[PET-OMat-S (machine-learned potential)] monoclinic AgAuIn₄Sn₄ in C2, (010)-plane biaxial strain: +2.4%, cell clamped out of plane: elastic strain energy = 8.777 meV per atom, mean in-plane normal stress in the tension-positive convention = 2.055 GPa
[DFT-PBEsol] rhombohedral AlO₄ScZn in R3m, (0001)-plane biaxial strain: +2%, cell clamped out of plane: elastic strain energy = 10.71 meV per atom, mean in-plane normal stress in the tension-positive convention = 7.638 GPa
[Tersoff (force field)] high quartz (silica), (0001)-plane biaxial strain: +1.5%, cell clamped out of plane: minimum optical phonon frequency ω_min at the Γ point (imaginary modes negative) = -92.06 cm^-1
[PBE0@PBE] monoclinic Si₁₁Sn in Cm, uniaxial [001] strain of -1.5%: computed bandgap energy = 1.57 eV
[SevenNet-l3i5 (machine-learned potential)] cubic zirconium dioxide: Voigt–Reuss–Hill shear modulus = 93.41 GPa, Young's modulus (Voigt–Reuss–Hill average) = 247.1 GPa, total energy with respect to the P21/c structure = 69.89 meV per atom, Poisson's ratio νH in the Hill approximation = 0.323, longitudinal wave velocity of the polycrystalline aggregate = 7.712 km s⁻¹, aggregate shear-wave velocity VS = 3.947 km s⁻¹; vs measured: Young's modulus = 200 GPa (cubic, ceramic, 293 K), Poisson's ratio = 0.31 (cubic, 298 K); ZrO2 (phase not stated): shear modulus = 95 GPa (ceramic, 298 K, dense, CaO-stabilised), longitudinal speed of sound = 7020 m/s (ceramic, sample density 5.70 g/cm3), transverse speed of sound = 3660 m/s (ceramic, sample density 5.70 g/cm3)
[PET-OMat-S+D3(BJ) (machine-learned potential)] rhombohedral AlGaO₃ in R3c, biaxial ε∥ = -1.5%, (0001) plane: cell volume per atom = 9.0 Å³/atom
[GFN1-xTB (tight binding)] GeSi5 in P3m1, at 4 GPa: cell volume per atom = 21.4 Å³/atom
[MACE-MPA-0 (machine-learned potential)] monoclinic Cu₅In₃O₄ in Pm (remark: without LO-TO splitting): highest optical phonon frequency at Γ = 607 cm^-1
[DFT-PBE] tetragonal FeHfLiO₄ in I-4m2: formation enthalpy = -2.40 eV/atom
[DFT-PBE] monoclinic AlCu₂GaO₄ in P2/m: cell volume per atom = 10.8 Å³/atom
[DFT (LDA)] S₃Se₃Sn₂Zr, two-dimensional structure, keeping the TiSn₂S₃Se₃ lattice (remark: doubtful: the gap is so narrow that the bands may be inverted): effective mass of electrons = 0.38 m_e
[PET-OMAD-S (machine-learned potential)] trigonal C₂MoTi in P3m1: cell volume per atom = 11.7 Å³/atom
[MACE-MPA-0 (machine-learned potential)] monoclinic LaNbO₈TaY in P2: minimum optical phonon frequency ω_min at the Γ point (imaginary modes negative) = 99.59 cm^-1
[PET-OMAD-S (machine-learned potential)] orthorhombic MoSi₄W in Cmmm, biaxial ε∥ = +3%, (100) plane: cell volume per atom = 14.0 Å³/atom
[PET-OMat-S (machine-learned potential)] rhombohedral sodium niobate (NaNbO₃) in R3c, biaxial ε∥ = +0.8%, (0001) plane: cell volume per atom = 12.7 Å³/atom; vs measured: unstrained NaNbO3 (R3c): volume = 11.93 Å³/atom (84 K, diffraction)
[DFT (LDA)] CaHfCo5Ni5 in Cmm2: magnetization M = 0.68 μB/atom